SnZnO2 (P4mm) was studied in PBE+D3(BJ), where its unit-cell parameter a equals 3.872 Å, its unit-cell edge length c equals 4.452 Å, its density ρ equals 5.375 g/cm³, its avg. NN distance rNN equals 2.069 Å, its min. Sn–1NN distance equals 2.227 Å and its maximum distance from Sn to its first-shell neighbors equals 2.227 Å.
trigonal W₃MoSe₆Te₂ (P3m1) ((0001) in-plane biaxial strain of -0.75%) was studied in PBE+D3(BJ), where its unit-cell parameter a equals 3.308 Å, its unit-cell edge length c equals 26.12 Å, its density ρ equals 9.230 g/cm³, its avg. NN distance rNN equals 2.564 Å, its min. W–1NN distance equals 2.533 Å and its maximum distance from W to its first-shell neighbors equals 2.707 Å.
When unstrained ErSb (Fm-3m) is measured, a = 6.106 Å (diffraction). Within DFT-PBE, rock-salt erbium antimonide (Fm-3m) ((111) in-plane biaxial strain of +1%) is found to have a unit-cell parameter a of 6.257 Å, a density ρ of 7.840 g/cm³, an avg. NN distance rNN of 3.128 Å, a min. Sb–1NN distance of 3.128 Å, a maximum distance from Sb to its first-shell neighbors of 3.128 Å and a lattice strain Δd/d0 of the (111) planes of -1.421 %.
hexagonal Co₂AgAl (P-6m2) was studied in DFT-PBE, where its unit-cell parameter a equals 2.713 Å, its unit-cell edge length c equals 8.383 Å, its density ρ equals 7.854 g/cm³ and its avg. NN distance rNN equals 2.528 Å.
Within DFT-PBE, cubic Ge₅C₃ (P-43m) is found to have a unit-cell parameter a of 4.917 Å, a density ρ of 5.575 g/cm³, an avg. NN distance rNN of 2.107 Å, a min. Ge–1NN distance of 2.081 Å and a maximum distance from Ge to its first-shell neighbors of 2.291 Å.
Within DFT-PBEsol, orthorhombic Ge₅Si (Imm2) (uniaxially strained by -3% along [100]) is found to have a unit-cell parameter a of 3.873 Å, a unit cell dimension b of 11.98 Å, a unit-cell edge length c of 5.699 Å, a density ρ of 4.912 g/cm³, an avg. NN distance rNN of 2.409 Å and a min. Si–1NN distance of 2.393 Å.
Experimentally, BaTiO3 (Pm-3m) has a = 3.996 Å (cubic perovskite) and a density of 6.02 g/cm³ (cubic). cubic barium titanate (Pm-3m) (initial space group: Pm-3m) was studied in DFT-PBE, where its unit-cell parameter a equals 4.029 Å, its density ρ equals 5.919 g/cm³, its avg. NN distance rNN equals 2.182 Å and its shortest interatomic distance involving Ti equals 2.015 Å.
Within DFT-PBE, orthorhombic MnFePt₂ (Pmmm) is found to have a unit-cell parameter a of 2.778 Å, a unit cell dimension b of 3.695 Å, a unit-cell edge length c of 5.548 Å, a density ρ of 14.61 g/cm³, an avg. NN distance rNN of 2.692 Å and a min. Fe–1NN distance of 2.688 Å.
rhombohedral Li₆SbBi (R-3m) ((0001) in-plane biaxial strain of +1%) was studied in DFT (r2SCAN), where its unit-cell parameter a equals 4.719 Å, its unit-cell edge length c equals 22.89 Å, its density ρ equals 4.202 g/cm³, its avg. NN distance rNN equals 2.843 Å and its lattice strain Δd/d0 of the (0001) planes equals 0.056 %.
As measured, BaMnSb2 (I4/mmm) has a = 4.53, c = 24.34 Å (diffraction). Within DFT-PBE, tetragonal BaMnSb₂ (I4/mmm) (remark: not the ground state) is found to have a unit-cell parameter a of 4.488 Å, a unit-cell edge length c of 24.55 Å, a density ρ of 5.854 g/cm³ and an avg. NN distance rNN of 3.065 Å.
Experiment gives HfO2 (P21/c) a = 5.117, b = 5.175, c = 5.291 Å (on the paper's own axes). Experiment gives unstrained HfO2 (monoclinic, P21/c) a density of 10.3 g/cm³ (powder). Within DFT-PBE, monoclinic hafnium oxide (P2₁/c) (uniaxially strained by +1.5% along [010]) is found to have a unit-cell parameter a of 5.110 Å, a unit cell dimension b of 5.267 Å, a unit-cell edge length c of 5.292 Å, a density ρ of 9.952 g/cm³, an avg. NN distance rNN of 2.090 Å and a min. O–1NN distance of 2.056 Å.
Within DFT-PBE, triclinic SnGeSi₆ (P1) is found to have a unit-cell parameter a of 3.986 Å, a unit cell dimension b of 6.909 Å, a unit-cell edge length c of 6.925 Å, a density ρ of 3.321 g/cm³ and an avg. NN distance rNN of 2.401 Å.
Experiment gives unstrained LaCo2As2 (I4/mmm) a = 4.044, c = 10.52 Å (298 K, diffraction). Within DFT-PBEsol, tetragonal LaCo₂As₂ (I4/mmm) ((001) in-plane biaxial strain of +3%) is found to have a unit-cell parameter a of 4.148 Å, a unit-cell edge length c of 9.882 Å, a density ρ of 7.944 g/cm³, an avg. NN distance rNN of 2.525 Å, a min. As–1NN distance of 2.350 Å and a maximum distance from As to its first-shell neighbors of 2.350 Å.
Within DFT-PBEsol, Cs2NaCl3 (P-3m1) is found to have a unit-cell parameter a of 4.513 Å, a unit-cell edge length c of 11.51 Å, a density ρ of 3.231 g/cm³ and an avg. NN distance rNN of 3.179 Å.
tetragonal TiVO₄ (P-42₁m) (uniaxially strained by -1.5% along [110]) was studied in DFT-PBEsol, where its unit-cell parameter a equals 4.526 Å, its unit-cell edge length c equals 5.808 Å, its density ρ equals 4.545 g/cm³, its avg. NN distance rNN equals 1.876 Å, its min. V–1NN distance equals 1.823 Å and its maximum distance from V to its first-shell neighbors equals 1.987 Å.
In the lab, unstrained ScAlO3 (perovskite, Pnma) shows a density of 4.28 g/cm³. Within DFT-PBE, monoclinic scandium aluminate (Cm) ((100) in-plane biaxial strain of +1%) is found to have a unit-cell parameter a of 12.53 Å, a unit cell dimension b of 3.172 Å, a unit-cell edge length c of 6.022 Å, a density ρ of 3.441 g/cm³, an avg. NN distance rNN of 1.881 Å and a min. O–1NN distance of 1.830 Å.
tetragonal BaPbSr₂Hf₄O₁₂ (I4/mmm) was studied in DFT-PBE, where its unit-cell parameter a equals 5.894 Å, its unit-cell edge length c equals 16.68 Å, its density ρ equals 8.174 g/cm³, its avg. NN distance rNN equals 2.246 Å, its min. Hf–1NN distance equals 2.065 Å and its maximum distance from Hf to its first-shell neighbors equals 2.104 Å.
Within DFT-PBEsol, orthorhombic Eu₃La₃Ga₂O₁₀ (Fmm2) is found to have a unit-cell parameter a of 9.249 Å, a unit cell dimension b of 11.20 Å, a unit-cell edge length c of 9.774 Å, a density ρ of 7.689 g/cm³ and an avg. NN distance rNN of 2.084 Å.
Within DFT (r2SCAN), hexagonal Ge₃As₄ (P6₃/m) is found to have a unit-cell parameter a of 10.38 Å, a unit-cell edge length c of 4.045 Å, a density ρ of 4.558 g/cm³, an avg. NN distance rNN of 2.468 Å and a shortest interatomic distance involving Ge of 2.459 Å.
monoclinic VSnS₄ (P2/m) ((100) in-plane biaxial strain of -1.5%) was studied in PBE+D3(BJ) (remark: not the ground state), where its unit-cell parameter a equals 5.503 Å, its unit cell dimension b equals 3.386 Å, its unit-cell edge length c equals 6.181 Å, its density ρ equals 4.295 g/cm³, its avg. NN distance rNN equals 2.404 Å and its min. V–1NN distance equals 2.373 Å.
Within DFT-PBEsol, orthorhombic HfNbTi₂Si₄ (Pmmm) ((001) in-plane biaxial strain of +2%) is found to have a unit-cell parameter a of 3.690 Å, a unit cell dimension b of 4.532 Å, a unit-cell edge length c of 7.414 Å, a density ρ of 6.421 g/cm³, an avg. NN distance rNN of 2.590 Å and a min. Si–1NN distance of 2.556 Å.
monoclinic Ga₇AlAs₈ (Cm) ((100) in-plane biaxial strain of +2%) was studied in DFT-PBE, where its unit-cell parameter a equals 14.04 Å, its unit cell dimension b equals 8.314 Å, its unit-cell edge length c equals 7.200 Å, its density ρ equals 4.687 g/cm³, its avg. NN distance rNN equals 2.498 Å and its min. Ga–1NN distance equals 2.499 Å.
Within PBE+U, tetragonal EuPt₈NiAl₂ (I4₁/amd) is found to have a unit-cell parameter a of 10.87 Å and a unit-cell edge length c of 6.795 Å.
Experiment gives Cu (Fm-3m) a = 3.61 Å (cubic) and a density of 8900 kg/m³ (300 K). Cu (Fm-3m) was studied in DFT-PBE, where its unit-cell parameter a equals 3.632 Å, its density ρ equals 8.811 g/cm³ and its avg. NN distance rNN equals 2.568 Å.
rhombohedral In₄PAs₃ (R3m) (at 2 GPa) was studied in DFT-PBEsol, where its unit-cell parameter a equals 4.226 Å, its unit-cell edge length c equals 41.37 Å, its density ρ equals 5.567 g/cm³, its avg. NN distance rNN equals 2.575 Å, its min. In–1NN distance equals 2.527 Å and its maximum distance from In to its first-shell neighbors equals 2.610 Å.
tetragonal lead hafnate (P4mm) (uniaxially strained by +1.6% along [001]) was studied in DFT-PBEsol, where its unit-cell parameter a equals 4.076 Å, its unit-cell edge length c equals 4.246 Å, its density ρ equals 10.21 g/cm³, its avg. NN distance rNN equals 2.127 Å, its min. O–1NN distance equals 1.975 Å and its maximum distance from O to its first-shell neighbors equals 2.271 Å.
orthorhombic CoPt₂NiAl₄ (Amm2) ((001) in-plane biaxial strain of +1.5%) was studied in DFT-PBEsol, where its unit-cell parameter a equals 4.331 Å, its unit cell dimension b equals 5.698 Å, its unit-cell edge length c equals 8.553 Å, its density ρ equals 9.688 g/cm³, its avg. NN distance rNN equals 2.509 Å and its min. Al–1NN distance equals 2.485 Å.
Within DFT-PBEsol, trigonal MgCdZn₂O₄ (P3m1) is found to have a unit-cell parameter a of 3.316 Å, a unit-cell edge length c of 10.82 Å, a density ρ of 5.343 g/cm³, an avg. NN distance rNN of 1.991 Å, a min. Mg–1NN distance of 1.974 Å and a maximum distance from Mg to its first-shell neighbors of 1.993 Å.
In experiments on unstrained Mo5B2Si (T2, I4/mcm), the density is 8.81 g/cm³. In experiments on unstrained Mo5B2Si (I4/mcm), a = 6.001, c = 11.022 Å (powder X-ray diffraction). Within DFT (r2SCAN), tetragonal Mo₅B₂Si (I4/mcm) ((001) in-plane biaxial strain of +1.2%) is found to have a unit-cell parameter a of 6.094 Å, a unit-cell edge length c of 10.97 Å, a density ρ of 8.629 g/cm³, an avg. NN distance rNN of 2.318 Å, a min. B–1NN distance of 2.105 Å and a maximum distance from B to its first-shell neighbors of 2.420 Å.
rhombohedral Bi₂RuFeO₆ (R3) ((0001) in-plane biaxial strain of +2%) was studied in DFT-PBEsol, where its unit-cell parameter a equals 5.730 Å, its unit-cell edge length c equals 12.85 Å, its density ρ equals 9.147 g/cm³, its avg. NN distance rNN equals 2.089 Å, its min. Fe–1NN distance equals 1.998 Å and its maximum distance from Fe to its first-shell neighbors equals 2.109 Å.
rhombohedral ScCu₃S₃ (R-3) was studied in DFT-PBEsol, where its unit-cell parameter a equals 6.474 Å, its unit-cell edge length c equals 18.18 Å, its density ρ equals 5.010 g/cm³ and its avg. NN distance rNN equals 2.314 Å.
orthorhombic WMoN₂ (Pmm2) (uniaxially strained by +0.75% along [010]) was studied in DFT (r2SCAN), where its unit-cell parameter a equals 2.854 Å, its unit cell dimension b equals 2.895 Å, its unit-cell edge length c equals 4.953 Å, its density ρ equals 12.49 g/cm³, its avg. NN distance rNN equals 2.174 Å and its min. W–1NN distance equals 2.156 Å.